Computed values

MgMnBr6 [P312, no. 149]
functional: AM05
average volume per atom: 24.9 Å^3/atom

Zn5HgS4Se2 [P3m1]
functional: r2SCAN
average volume per atom: 21.6 Å^3/atom

PuRu2Si2 [Fmmm, no. 69]
functional: PBEsol
remark: not the ground state
average volume per atom: 16.2 Å^3/atom

B2 RuAl [Pm-3m]
functional: PET-OMAD-S (machine-learned potential)
average volume per atom: 13.2 Å^3/atom
measured: volume 13.39 Å³/atom (diffraction)

Mg3Hg2ZnTe6 [Cm, no. 8]
functional: MACE-MPA-0 (machine-learned potential)
average volume per atom: 34.7 Å^3/atom

Ta5Cr4Co [P4/mmm, no. 123]
functional: PBEsol
average volume per atom: 14.2 Å^3/atom

IrGe [Pnma, no. 62]
functional: LDA
average volume per atom: 15.1 Å^3/atom
measured: volume 15.37 Å³/atom (diffraction)

LuGa2Al2 [I4/mmm], +1% biaxial strain in the (001) plane
functional: r2SCAN
average volume per atom: 18.5 Å^3/atom

ZrTa2C3 [I4/mmm, no. 139], +2.4% uniaxial strain along [100]
functional: SevenNet-0 (machine-learned potential)
average volume per atom: 11.9 Å^3/atom

Rb2TlTb3S6 [C2/m, no. 12]
functional: MACE-MPA-0+D3(BJ) (machine-learned potential)
average volume per atom: 26.5 Å^3/atom

In4AlP4Sb [Imm2, no. 44], +3% biaxial strain in the (001) plane
functional: BLYP
average volume per atom: 29.3 Å^3/atom

Ag3In2Sn3 [R-3m, no. 166]
functional: HISS
remark: doubtful: it relaxed to a cell whose proportions differ from the given one's by over 8%
average volume per atom: 22.8 Å^3/atom

15R-zinc(II) sulfide, +1.5% biaxial strain in the (0001) plane
functional: r2SCAN
average volume per atom: 20.0 Å^3/atom
measured: unstrained ZnS (15-layer polytype, R3m): volume 19.85 Å³/atom (diffraction)

AlCuSSe [C2/m, no. 12]
functional: PBEsol
average volume per atom: 18.0 Å^3/atom

K2BaIrO4 [I-4m2, no. 119]
functional: HSE06
average volume per atom: 17.8 Å^3/atom

CoNi12Au3 [P4/mmm, no. 123]
functional: r²SCAN+rVV10
average volume per atom: 11.7 Å^3/atom

CaSb [P63/mmc, no. 194], +4.5% biaxial strain in the (0001) plane
functional: WC
remark: doubtful: the k-mesh, or the interpolation on it, may be too coarse
average volume per atom: 33.6 Å^3/atom

Ni3Ag7 [C2/m, no. 12]
functional: PBEsol
average volume per atom: 14.7 Å^3/atom

Hf15Ru [Pm-3m, no. 221]
functional: PET-OMat-S (machine-learned potential)
average volume per atom: 21.8 Å^3/atom

Ti2RuFeO6 [Cm]
functional: r2SCAN
average volume per atom: 14.1 Å^3/atom

ST12 silicon
functional: PBEsol
average volume per atom: 17.9 Å^3/atom
measured: Si (Fd-3m): volume 20.02 Å³/atom (300 K, diffraction)

Ti4Al2Sn5Ge [Cm, no. 8]
functional: PET-OMat-S (machine-learned potential)
average volume per atom: 19.5 Å^3/atom

ZrTaNb6 [Amm2, no. 38]
functional: HSE06
average volume per atom: 18.4 Å^3/atom

VMnIrCo [Pmmm, no. 47]
functional: LDA
average volume per atom: 11.5 Å^3/atom